Calculated properties

In₃Al₂P₂As₃ (#160) was studied in MACE-MPA-0 (machine-learned potential) (remark: without LO-TO splitting), where its highest optical phonon frequency at Γ equals 408 cm⁻¹.
ScZrW₄ (#216) (under biaxial strain of -0.75% in the (111) plane) was studied in DFT (r2SCAN) (remark: without LO-TO splitting), where its highest optical phonon frequency at Γ equals 256 cm⁻¹.
BaPtP₂ (#10) was studied in MACE-MPA-0 (machine-learned potential) (remark: without LO-TO splitting), where its highest optical phonon frequency at Γ equals 346 cm⁻¹.
wurtzite GaAs (#186) (under +4.5% shear between [0001] and [11-20]) was studied in DFT (PBEsol) (remark: without LO-TO splitting), where its highest optical phonon frequency at Γ equals 264 cm⁻¹. As measured, GaAs (P63mc) has a highest zone-centre phonon of 267 cm⁻¹ (nanostructure, Raman scattering at room temperature).
Within DFT (PBEsol), Ti₂Si₃ (#194) (remark: without LO-TO splitting) is found to have a highest optical phonon frequency at Γ of 425 cm⁻¹.
Al₂LaInSi (#107) was studied in DFT (PBEsol) (remark: without LO-TO splitting), where its highest optical phonon frequency at Γ equals 312 cm⁻¹.
Na2TaBiO6 (R3) (+1.6% biaxial strain in the (0001) plane) was studied in DFT (PBEsol) (remark: without LO-TO splitting), where its highest optical phonon frequency at Γ equals 785 cm⁻¹.
In₅Al₂AsSb₆ (#160) was studied in PET-OMAD-S (machine-learned potential) (remark: without LO-TO splitting), where its highest optical phonon frequency at Γ equals 339 cm⁻¹.
Within HSE06+D3(BJ), ZrSn2S5Se (P3m1) (-1.6% biaxial strain in the (0001) plane) (remark: without LO-TO splitting) is found to have a highest optical phonon frequency at Γ of 383 cm⁻¹.
C11b Cr₂Al (#139) was studied in DFT (LDA) (remark: without LO-TO splitting), where its highest optical phonon frequency at Γ equals 408 cm⁻¹.
Cu₃AsTe₂Se₂ (#5) (ε = +3% along [001], all other strain components zero) was studied in DFT (PBEsol) (remark: without LO-TO splitting), where its highest optical phonon frequency at Γ equals 206 cm⁻¹.
Within MACE-MPA-0 (machine-learned potential), YSc₂N (#166) (remark: without LO-TO splitting) is found to have a highest optical phonon frequency at Γ of 375 cm⁻¹.
AlB₃N₄ (#115) (under uniaxial strain of +3% in the [110] direction) was studied in DFT (PBEsol) (remark: without LO-TO splitting), where its highest optical phonon frequency at Γ equals 1142 cm⁻¹.
Within hybrid DFT (HSE06), MnCrAl (#129) (remark: without LO-TO splitting) is found to have a highest optical phonon frequency at Γ of 441 cm⁻¹.
HgI (#139) was studied in r2SCAN+D3(BJ) (remark: without LO-TO splitting), where its highest optical phonon frequency at Γ equals 211 cm⁻¹. As measured, it has a highest zone-centre phonon of 194 cm⁻¹ (Raman and infrared spectroscopy).
Within PET-OMAD-S (machine-learned potential), Nb₂Ru (#164) (at a pressure of 6 GPa) (remark: without LO-TO splitting) is found to have a highest optical phonon frequency at Γ of 246 cm⁻¹.
Ta₅Mo₂ (#139) was studied in hybrid DFT (HSE06) (remark: without LO-TO splitting), where its highest optical phonon frequency at Γ equals 238 cm⁻¹.
Within DFT (r2SCAN), HfZrO4 (P-4m2) (at 5 GPa) (remark: without LO-TO splitting) is found to have a highest optical phonon frequency at Γ of 683 cm⁻¹.
Hf3TiO8 (C2/m) (on the lattice of Hf3ZrO8) was studied in DFT (r2SCAN) (remark: without LO-TO splitting), where its highest optical phonon frequency at Γ equals 749 cm⁻¹.
Sr₂Mg₂SiGe (#99) (under uniaxial strain of -2.25% in the [110] direction) was studied in hybrid DFT (HSE06) (remark: without LO-TO splitting), where its highest optical phonon frequency at Γ equals 303 cm⁻¹.
Ba₂Pd₃ (#71) (lattice parameters set to Sr₂Pd₃ values) was studied in DFT (r2SCAN) (remark: without LO-TO splitting), where its highest optical phonon frequency at Γ equals 185 cm⁻¹.
Within DFT (PBEsol), scheelite-type HfSiO₄ (#88) (under biaxial strain of -2.4% in the (110) plane) (remark: without LO-TO splitting) is found to have a highest optical phonon frequency at Γ of 917 cm⁻¹. Measurements on unstrained HfSiO4 (I41/amd) find a highest zone-centre phonon of 1018 cm⁻¹ (Raman spectroscopy).
Within hybrid DFT (HSE06), SnZn₃TeSe₃ (#6) (remark: without LO-TO splitting) is found to have a highest optical phonon frequency at Γ of 223 cm⁻¹.
Within DFT (r2SCAN), CrPdNi4 (F-43m) (on the lattice of WPdNi4) (remark: without LO-TO splitting) is found to have a highest optical phonon frequency at Γ of 400 cm⁻¹.